DFT results

* Co$_7$Fe$_2$Ni in P3m1: r2SCAN meta-GGA total magnetic moment per atom 1.87 μB per atom
* Fe$_2$MnSi in R-3m, +1.5% (11-20) biaxial strain: GGA-PBE (remark: doubtful) total magnetic moment per atom 0.00 μB per atom; vs experiment: unstrained Fe2MnSi (Fm-3m): saturation moment per atom 0.4625 μB (2 K, spontaneous magnetization)
* AsFeMn in P-62m, +1% (0001) biaxial strain: GGA-PBEsol total magnetic moment per atom 1.43 μB per atom
* B$_2$CoFe$_2$Pd in Cm, at the lattice parameters of Fe$_2$CoNiB$_2$: GGA-PBEsol total magnetic moment per atom 0.76 μB per atom
* Co$_5$IrW$_2$ in Amm2, at the lattice parameters of Ta$_2$IrCo$_5$: DFT-LDA total magnetic moment per atom 0.06 μB per atom
* B2 MnPd, under uniaxial strain of +1% in the [001] direction: LDA (VWN) total magnetic moment per atom 0.00 μB per atom
* AgCr$_2$CuS$_8$Ti$_2$ in Imm2, +3% [100] uniaxial strain, lateral dimensions fixed: HSE06 hybrid DFT total magnetic moment per atom 0.43 μB per atom
* GdAgS2 in R3m, -2.4% biaxial strain in the (0001) plane: GGA-PBE total magnetic moment per atom 1.75 μB per atom